DFT results

LDA gives Cd3Mg4O7 (Imm2, no. 44) (uniaxial [010] strain of -1%) a V/N of 13.3 Å³ per atom.

revTPSS predicts that TiSiGe (C2/m, no. 12) (biaxial ε_∥ = +1.2%, (001) plane) (remark: doubtful: the result may have an error that comes from the set-up or the analysis) has a V/N of 14.7 Å³ per atom.

PBEsol gives AgCrSeTe (R3m, no. 160) (biaxial ε_∥ = -1.5%, (0001) plane) a V/N of 22.0 Å³ per atom.

PBEsol predicts that In2BSbAs2 (Imm2, no. 44) (biaxial ε_∥ = -1.5%, (001) plane) has a V/N of 23.9 Å³ per atom.

r2SCAN predicts that Li2PbSb2O7 (I4/mmm, no. 139) has a V/N of 11.9 Å³ per atom.

SevenNet-0 (machine-learned potential) predicts that MnFe2Ge (R-3m, no. 166) (biaxial ε_∥ = -3%, (0001) plane) has a V/N of 11.2 Å³ per atom.

PET-OMAD-S (machine-learned potential) gives TaMoGeSi3 (Amm2, no. 38) (biaxial ε_∥ = +1.5%, (001) plane) a V/N of 14.5 Å³ per atom.

r2SCAN predicts that NbW3C2N2 (Pmm2, no. 25) (biaxial ε_∥ = -2%, (001) plane) has a V/N of 10.2 Å³ per atom.

PET-OMAD-S (machine-learned potential) predicts that TiTaSiGe (Pmmm, no. 47) (uniaxial [100] strain of -1%) has a V/N of 15.4 Å³ per atom.

PBEsol gives cubic aluminum antimonide (uniaxial [111] strain of +1%) a V/N of 29.5 Å³ per atom. In experiments on unstrained AlSb (F-43m), the volume is 28.86 Å³/atom (diffraction).

PET-OMat-S (machine-learned potential) predicts that YGaAlN3 (Imm2) (+1.6% biaxial strain in the (001) plane) has a V/N of 11.4 Å³ per atom.

PBEsol predicts that CdMgGa4O8 (F-43m) (+1% biaxial strain in the (001) plane) has a V/N of 11.1 Å³ per atom.

PET-MAD-S 1.6 (machine-learned potential) gives In7P (P-6m2, no. 187) (remark: doubtful: it relaxed to a cell whose proportions differ from the given one's by over 8%) a V/N of 25.1 Å³ per atom.

PBEsol predicts that GeBiSbS4 (I-4m2, no. 119) has a V/N of 23.1 Å³ per atom.

r2SCAN predicts that Ni3CuIn2 (P-6m2, no. 187) has a V/N of 13.9 Å³ per atom.

LDA gives Na3SbAs2Cl2 (Fmm2, no. 42) a V/N of 22.7 Å³ per atom.

PBEsol gives beta-nickel monoaluminide a V/N of 11.7 Å³ per atom. As measured, it has a volume of 11.96 Å³/atom (diffraction).

PET-OMAD-S (machine-learned potential) predicts that Ba2LaNbS6 (C2/m) (+0.8% biaxial strain in the (001) plane) has a V/N of 26.4 Å³ per atom.

PET-OMat-S (machine-learned potential) gives VCuBr2F (P2/m, no. 10) (under 10 GPa pressure) a V/N of 18.1 Å³ per atom.

PBEsol gives gamma-vanadium dihydride a V/N of 6.0 Å³ per atom. Experiment gives it a volume of 6.49 Å³/atom (diffraction).

PBEsol predicts that GeSb2Se4 (I-4m2, no. 119) has a V/N of 25.4 Å³ per atom.

PBEsol predicts that Ge3C5 (P-43m, no. 215) has a V/N of 10.2 Å³ per atom.

optB86b-vdW gives rock-salt TaC (Fm-3m) a V/N of 11.1 Å³ per atom. Experiment gives TaC (Fm-3m) a volume of 11.04 Å³/atom (diffraction).

revTPSS predicts that rock salt titanium nitride (biaxial ε_∥ = +1.5%, (001) plane) has a V/N of 9.8 Å³ per atom. Experimentally, unstrained TiN (Fm-3m) has a volume of 9.49 Å³/atom (diffraction).

PBE+U predicts that Ag2VAlO4 (Imma, no. 74) has a V/N of 11.3 Å³ per atom.

PBE+D3(BJ) predicts that cubic perovskite CsHgF3 (Pm-3m) (-1% biaxial strain in the (001) plane) has a V/N of 19.1 Å³ per atom. As measured, unstrained CsHgF3 (Pm-3m) has a volume of 19.09 Å³/atom (diffraction).

PBE predicts that MgZnO2 (P4/mmm, no. 123) (biaxial ε_∥ = +1%, (001) plane) has a V/N of 10.0 Å³ per atom.

PBEsol predicts that CdHgSe2 (P-4m2, no. 115) (biaxial ε_∥ = +1%, (001) plane) has a V/N of 28.8 Å³ per atom.

PBE gives Ga4P3Bi (P-4m2, no. 115) a V/N of 23.5 Å³ per atom.

PET-OMat-S (machine-learned potential) predicts that Mg2WB6 (P6/mmm) has a V/N of 9.3 Å³ per atom.

PBE predicts that thortveitite-type indium germanate (C2/m, no. 12) has a V/N of 13.5 Å³ per atom. Experimentally, it has a volume of 12.54 Å³/atom (diffraction).

PBEsol gives ScTaO4 (scandium tantalate) (P-4m2, no. 115) a V/N of 10.4 Å³ per atom.